According to r²SCAN+rVV10, ZnCuKTe2 (I-4m2) has a V/N of 27 A^3/atom.
At the r2SCAN level, NbTi5C5 (Cm) shows a V/N of 11 A^3/atom.
According to HSE06, TaCu2LaBa2O8 (P4/mmm) has an elastic modulus E at the HSE06 level of 201 GPa, a shear modulus μ of 80 GPa, a bulk modulus of 139.3 GPa and a G_min of 60.7 GPa.
At the r2SCAN level, NaCaP (P-62m) shows a net magnetization of 0.0 μB per atom.
At the r²SCAN+rVV10 level, Sn5Te6 (R-3m) shows a formation energy of -0.3 eV per atom.
At the r2SCAN level, Al3FeSc4(104) (P4/mmm) shows a surface energy γ of 1.4 J m⁻².
At the HSE06 level, MgZnTeSe (R3m) shows a calculated E_g^dir of 2.54 eV and a calculated band-gap energy (incl. SOC) of 2.25 eV.
According to r2SCAN, SnNb2C MAX phase (P63/mmc) has a formation energy of -0.5 eV per atom.
At the r2SCAN level, Y2Ru (I4/mcm) shows a density ρ of 6.31 g/cm^3, an energy relative to competing phases of 29 meV per atom, a cohesion energy of 5.15 eV per atom and a density of states at the Fermi energy of 0.61 per eV per atom.
At the r2SCAN level, Co2FeSi (Fm-3m) shows a formation energy of -0.4 eV per atom. In the lab, Co2FeSi (Fm-3m) shows a formation enthalpy of -154 kJ/mol (powder, 298 K, high-temperature direct synthesis calorimetry).
According to r²SCAN+DMFT at 600 K, Ba4Ta4O11 (P4/mmm) has a proportion of states on the magnetic ions at the poorer edge of the DMFT band gap, defined as 0 if the gap is absent or set by a broad band of 0.00 %.
At the r²SCAN+DMFT at 600 K with a fixed double counting, paramagnetic level, GaCo3Nb2 (P63/mmc) shows a band gap of the paramagnetic state from DMFT of 0.0 eV, a DMFT quasiparticle mass enhancement m*/m_b of 1.36, a γ_DMFT per f.u. of 25.6 mJ/(mol K²), a largest equal-time local moment ⟨m_z²⟩^(1/2) from dynamical mean-field theory (DMFT) of 1.74 μB and a largest long-lived local moment of the paramagnet along a single axis from dynamical mean-field theory of 0.28 μB.